| Formula | Space group | System | Functional | Remark | Result | experimental value |
|---|---|---|---|---|---|---|
| TiRhAu | C2/c | - | r²SCAN | - | ΔE_f -0.58 eV per atom | - |
| Ag2POF5 | Imm2 | - | r2SCANh | - | calculated smallest direct gap 3.397 eV | - |
| Mn2GeTe4 | I-42m | - | LDA | - | magnetization M 0.00 Bohr magnetons per atom | - |
| MoSnO4 | P2_13 | (001)-plane biaxial strain: +3% | r²SCAN | without LO-TO splitting | ω_max(Γ) 935 1/cm | MoSnO4 (P213): highest zone-centre phonon = 911 cm⁻¹ (nanostructure, Raman) |
| CdZn2Te3 | Cc | (001)-plane biaxial strain: -1.5% | LDA | - | calculated smallest direct gap 0.784 eV | - |
| SrBiBS4 | C2/m | +2.4% biaxial strain in the (100) plane, other dimensions held | DD-r2SCANH | - | calculated VBM–CBM gap 3.15 eV | - |
| V4MoAl | P4/mmm | at a pressure of 2 GPa | HISS | without LO-TO splitting | ω_max(Γ) 360 1/cm | - |
| In2ZrF6 | P-3m1 | - | vdW-DF3-opt2 | - | ΔE_f -2.93 eV per atom | - |
| CdGa2O4 | Imma | - | HISS | - | harmonic mean of the directional hole effective masses 1.126 m0; arithmetic mean of the Voigt and Reuss shear moduli 81.50 GPa; polycrystalline Young's modulus (Hill) 215.5 GPa; largest normal-mode wavenumber at the simulation cell's Brillouin-zone center 731.6 1/cm; ν_H 0.322; longitudinal wave speed c_L in a polycrystal 6.793 km/s | - |
| ordered Rb0.5K0.5TlBr2 | P2/m | - | HSE06 | - | cell volume per atom 39.3 A^3/atom | - |
| Li6H5F | C2/m | - | PBEsol | - | ε(0) 11.4 | - |
| La3O4Br | P4/mmm | - | r2SCAN+D3(BJ)-ATM | - | ΔE_f -3.58 eV per atom | - |
| ordered Sb2Se2Te0.5S0.5 | P2/m | (001)-plane biaxial strain: -1% | r2SCAN+D3(BJ) | - | calculated smallest direct gap 0.283 eV | - |
| SrMgIn4Pd2 | Immm | - | PBEsol | without LO-TO splitting | ω_max(Γ) 329 1/cm | - |
| AgPt2Si | C2/m | - | PBEsol | - | density 14.40 g/cm3; mean nearest-neighbor separation 2.430 Å; lattice parameter a 7.814 Å; unit-cell parameter b 7.742 Å; unit cell dimension c 5.450 Å; cell angle beta (conventional cell) 132.6 ° | - |
| ordered Al0.25Ga0.75SF | P3m1 | - | r2SCAN+D3(BJ) | - | harmonic mean of the directional hole effective masses 1.905 m0; largest normal-mode wavenumber at the simulation cell's Brillouin-zone center 821.1 1/cm; mixing energy relative to GaSF and AlSF in the P3m1 structure 0.561 meV/atom | - |
| IrSn2 | Fm-3m | - | WC | - | ΔE_f -0.31 eV per atom | - |
| In4Al3P6As | Cm | - | PET-MAD-S 1.6 (machine-learned potential) | - | arithmetic mean of the Voigt and Reuss shear moduli 35.79 GPa; polycrystalline Young's modulus (Hill) 91.57 GPa; ν_H 0.279; Vickers hardness predicted by an empirical model 5.405 GPa; longitudinal wave speed c_L in a polycrystal 5.397 km/s; transverse elastic wave velocity in the polycrystal 2.987 km/s | - |
| Y2PtAl | Amm2 | on the lattice of La2PtAl | AM05 | - | mean density of states in a window of roughly ±0.2 eV centred on E_F 1.066 states/eV per atom; ⟨v_F⟩ 2.800 10⁵ m/s | - |
| V2CrCo6Al3 | Immm | - | r²SCAN | - | mean density of states in a window of roughly ±0.4 eV centred on E_F 0.416 states/eV per atom; spin polarization around the Fermi energy 88.11 %; largest normal-mode wavenumber at the simulation cell's Brillouin-zone center 391.6 1/cm; largest local spin magnetic moment μ_spin 2.313 Bohr magnetons; mixing energy relative to CrCo2Al and VCo2Al in the Fm-3m structure -17.25 meV/atom | - |
| Cu3In2GaTe6 | Cm | - | r²SCAN | - | cell volume per atom 29.3 A^3/atom | - |
| Cr7Ir | I4/mmm | - | mBEEF | doubtful | mean density of states in a window of roughly ±0.2 eV centred on E_F 0.589 states/eV per atom; spin polarization around the Fermi energy 83.56 %; largest local spin magnetic moment μ_spin 2.931 Bohr magnetons | - |
| ZrIrCoAl | F-43m | - | HSE06 | - | ΔE_f -0.98 eV per atom | - |
| KLuO2 | R-3m | - | r²SCAN | - | lattice parameter a 3.371 Å; unit cell dimension c 18.54 Å; density 6.718 g/cm3; mean nearest-neighbor separation 2.380 Å | - |